Calculated properties

| crystal | symmetry | system | functional | remark | result | measured |
|---|---|---|---|---|---|---|
| hexagonal Ag3ZnIn3 | P6_3/mmc | - | r2SCAN+D3(BJ)-ATM | - | enthalpy of formation 0.02 eV per atom | - |
| TiPdNiAu | - | (100) film, about 8 Å thick | HSE | - | theoretical Eg 0.00 eV | - |
| LaPdGaAl2 | - | (100)-cut slab, about 9 Å thick ({100} on the underlying tetragonal axes), with Tl for the outermost Al | HSE | - | theoretical Eg 0.00 eV | - |
| tetragonal Ti2Ru4Ni2Al3Si | I4mm | - | PET-OMat-S (machine-learned potential) | - | Voigt–Reuss–Hill shear modulus 91.68 GPa; Young's modulus (Voigt–Reuss–Hill average) 237.0 GPa; frequency of the highest optical mode at Γ in the computed cell 393.9 cm⁻¹; energy of mixing ΔE_mix (reference states: TiRu2NiAl2 and TiRu2NiSi2, both in space group P4mm) -24.52 meV atom⁻¹; Poisson's ratio (Voigt–Reuss–Hill average) 0.293; isotropic aggregate VP 6.454 km s⁻¹ | - |
| tetragonal manganese aluminum | I4_1/amd | (101) slab, 9.9 Å film | AM05 | doubtful: it includes the strain energy of another functional's geometry | γ_surf 2.66 J/m2 | - |
| ilmenite-type magnesium metagermanate | - | Zr substituting for Mg (ZrMg), 1 in 8 | HSE | - | theoretical largest gap near EF 2.740 eV; theoretical E_gap (HOMO-LUMO) 2.704 eV | undoped MgGeO3 (Pbca): optical gap = 5.68 eV (polycrystal, 295 K, diffuse reflectance) |
| monoclinic CaLa2Ni4Ga2 | C2/m | Co substituting for Ni (CoNi) (4-fold site), 1 in 12 | r²SCAN | - | substitution energy E_sub 0.82 eV | - |
| tetragonal Nb5Ir4Pd | P4/mmm | (110) slab, 6.0 Å film | r²SCAN | - | theoretical Eg 0.00 eV | - |